{"compound": "AlB2-type tantalum diboride", "system": "+2.4% uniaxial strain along [11-20]", "expt.": "unstrained TaB2 (P6/mmm): volume 8.93 Å³/atom (diffraction)", "method": "MS2", "volume [Å³ per atom]": 9.2}
{"compound": "MgY₂", "space_group": "I4/mmm", "system": "+1.5% biaxial strain in the (100) plane", "method": "DFT (PBEsol)", "volume [Å³ per atom]": 28.5}
{"compound": "AgCuLa₂O₈Sr₂", "space_group": "Amm2", "method": "MACE-MPA-0 (machine-learned potential)", "volume [Å³ per atom]": 14.2}
{"compound": "Nb₁₁W", "space_group": "Immm", "system": "-1.5% uniaxial strain along [010]", "method": "PET-MAD-S 1.6 (machine-learned potential)", "volume [Å³ per atom]": 18.0}
{"compound": "Hf2ZrScNb4", "space_group": "Cmm2", "system": "Cmm2 order with 0% unlike pairs", "method": "r2SCAN meta-GGA", "volume [Å³ per atom]": 20.4}
{"compound": "SbSe₃Te", "space_group": "P2₁/m", "system": "at 6 GPa", "method": "DFT (PBEsol)", "volume [Å³ per atom]": 23.8}
{"compound": "BaCu₂Pt₃", "space_group": "P6/mmm", "method": "DFT (PBEsol)", "volume [Å³ per atom]": 17.6}
{"compound": "HfTiCu", "space_group": "P4/nmm", "system": "+1.5% biaxial strain in the (110) plane", "method": "PET-MAD-S 1.6 (machine-learned potential)", "volume [Å³ per atom]": 17.0}
{"compound": "MoSe₇TeW₃", "space_group": "P3m1", "method": "rVV10", "volume [Å³ per atom]": 22.0}
{"compound": "A15 CoV₃", "system": "-1% biaxial strain in the (110) plane", "method": "HSE06 hybrid DFT", "volume [Å³ per atom]": 11.9}
{"compound": "HfO₈Zr₃", "space_group": "P1", "system": "+1.5% biaxial strain in the (001) plane", "method": "MACE-MPA-0 (machine-learned potential)", "volume [Å³ per atom]": 11.9}
{"compound": "WPt4Ag3", "space_group": "I4/mmm", "method": "PET-OMat-S (machine-learned potential)", "volume [Å³ per atom]": 16.3}
{"compound": "BCCoSc", "space_group": "Pmm2", "method": "DFT (PBEsol)", "volume [Å³ per atom]": 10.7}
{"compound": "L12 PdCu3", "space_group": "Pm-3m", "expt.": "volume 12.56 Å³/atom (diffraction)", "method": "EAM (force field)", "volume [Å³ per atom]": 12.7}
{"compound": "Al₃Co₃CuW", "space_group": "P4mm", "method": "DFT (PBEsol)", "volume [Å³ per atom]": 12.5}
{"compound": "Au₂GeSe₃", "space_group": "Cmc2₁", "method": "r2SCAN+D3(BJ)", "volume [Å³ per atom]": 25.6}
{"compound": "Al₅CoRh", "space_group": "R3m", "method": "PET-OMat-S (machine-learned potential)", "volume [Å³ per atom]": 14.7}
{"compound": "Hg₄SSe₂Te", "space_group": "I4̄2m", "method": "HSE12s", "volume [Å³ per atom]": 29.8}
{"compound": "In5GaSb6", "space_group": "C222", "method": "MACE-MPA-0 (machine-learned potential)", "volume [Å³ per atom]": 35.0}
{"compound": "C₄Ge₃", "space_group": "C2/m", "method": "PET-OMAD-S (machine-learned potential)", "volume [Å³ per atom]": 11.0}
{"compound": "M'-type gadolinium orthotantalate", "expt.": "volume 12.61 Å³/atom (diffraction)", "method": "DFT (PBEsol)", "volume [Å³ per atom]": 12.4}
{"compound": "AlB₂Ga₂Sb₅", "space_group": "R3m", "method": "DFT (PBEsol)", "volume [Å³ per atom]": 24.3}
{"compound": "C₆H₇FO₃", "space_group": "P1", "expt.": "volume 8.39 Å³/atom (150 K, diffraction)", "method": "HSE06+D3", "volume [Å³ per atom]": 8.3}
{"compound": "AsB₄NP₂", "space_group": "P3m1", "system": "at 2.5 GPa", "method": "optB88-vdW", "volume [Å³ per atom]": 10.8}